DFT results

trigonal Mg2YbSb2 in P-3m1, +1.5% biaxial strain in the (0001) plane by r²SCAN (remark: 4f levels left out) => calculated energy gap 0.90 eV
cubic Cu4OS in P-43m, +2% uniaxial strain along [111], other dimensions held by GW (G0W0@LDA) => calculated minimum direct band gap 1.824 eV
monoclinic ordered Sn0.5Si2.5Ge2C in Cm, +0.8% uniaxial strain along [100] by SCAN => V/N 18.2 Å³ per atom
CsCl-type ZnY, -2% biaxial strain in the (111) plane by LDA => calculated energy gap 0.00 eV; vs measured: unstrained ZnY (Pm-3m): band gap = 0 eV (a metal, no gap)
trigonal TiO2 in P3_121 by PBEsol => ΔEf -3.04 eV/atom; vs measured: TiO2 (rutile, P42/mnm): formation enthalpy = -945 kJ/mol (298 K)
cubic TiPbO3, started as Pmmm by PBE+U => Hill shear modulus 96.25 GPa, isotropic Young's modulus in the Voigt–Reuss–Hill (VRH) scheme 244.6 GPa, VRH Poisson's ratio 0.271, polycrystalline longitudinal sound velocity 6.205 km/s, isotropic aggregate VS 3.478 km/s; vs measured: TiPbO3 (P4mm): Young's modulus = 81 GPa (298 K); TiPbO3 (tetragonal perovskite, P4mm): Poisson's ratio = 0.2
trigonal ordered Sc0.25Ga0.5Al0.25N in P3m1, +3.6% biaxial strain in the (0001) plane, other dimensions held by LDA => hole conductivity effective mass (directional harmonic mean) 1.899 m_e
rhombohedral Co3PdSi4 in R3 by PBE => elastic constant C33 329.1 GPa, elastic constant C44 77.55 GPa, VRH Poisson's ratio 0.317, polycrystalline longitudinal sound velocity 6.652 km/s, isotropic aggregate VS 3.443 km/s, Debye temperature ΘD from the average sound velocity 505.2 K
monoclinic Ni2PtPd in P2/m by PBEsol => density of states within about 0.2 eV of the Fermi energy 1.550 states/eV per atom, mean magnitude of the group velocity on the Fermi surface 2.585 10⁵ m/s, spin polarization near EF -67.36 %, largest atomic spin magnetic moment 0.813 Bohr magnetons
CaCdFe4O8 in R3m by PBE+U => largest atomic spin magnetic moment 4.099 Bohr magnetons
monoclinic WTiO5 in Pm, +2% biaxial strain in the (001) plane by optB88-vdW (remark: doubtful) => electron band mass 0.76 m_e
orthorhombic Ti4TaZr3Si8 in Pmm2 by PBE => V/N 16.1 Å³ per atom
orthorhombic Sr2Si in Pnma, -0.75% biaxial strain in the (010) plane by PBE+D3(BJ) => calculated energy gap 0.35 eV
rhombohedral AlInZn3O6 in R3m by PBEsol => V/N 11.5 Å³ per atom
CdZnGeO4 in Imma by PBEsol => calculated density 6.382 g cm⁻³, mean nearest-neighbour (NN) spacing 1.970 Å, lattice parameter a 6.032 Å, unit cell dimension b 6.092 Å, lattice parameter c 8.905 Å, mean bond length between the Ge site and its 6 nearest neighbours 1.966 Å
rhombohedral Fe2BiRuO6 in R3 by HSE06 (remark: doubtful) => largest atomic spin magnetic moment 4.099 Bohr magnetons
CsCl-type MgLi by PBEsol => V/N 19.8 Å³ per atom
rhombohedral ordered Ga0.2Sc0.8N in R-3m by PBEsol => hole conductivity effective mass (directional harmonic mean) 0.636 m_e
hexagonal VI3O9 in P6_3 by PBE+U => V/N 15.9 Å³ per atom
BaNb3O6 in R3m, +0.5% uniaxial strain along [0001] by PET-OMat-S (machine-learned potential) => V/N 13.0 Å³ per atom; vs measured: unstrained BaNb3O6 (R3m): volume = 13.19 Å³/atom (diffraction)
monoclinic ordered Y3Sc0.5In0.5N4 in C2/m, +1% biaxial strain in the (001) plane by PBEsol => hole conductivity effective mass (directional harmonic mean) 0.548 m_e, strain energy per atom 3.027 meV/atom, mean in-plane normal stress in the tension-positive convention 3.627 GPa
Mg2Be2TeSe3 in R3m by PBEsol => Debye temperature ΘD from the average sound velocity 280.9 K
tetragonal Al6MoTi in P4/mmm by LDA => density of states at the Fermi energy 0.353 states/eV per atom
tetragonal ordered Zr0.5Ti0.5Ge in P4/mmm by LDA => density of states within about 0.2 eV of the Fermi energy 0.285 states/eV per atom, Hill shear modulus 41.09 GPa, isotropic Young's modulus in the Voigt–Reuss–Hill (VRH) scheme 111.1 GPa, relative energy E_rel (reference: P-6m2 structure) 48.95 meV/atom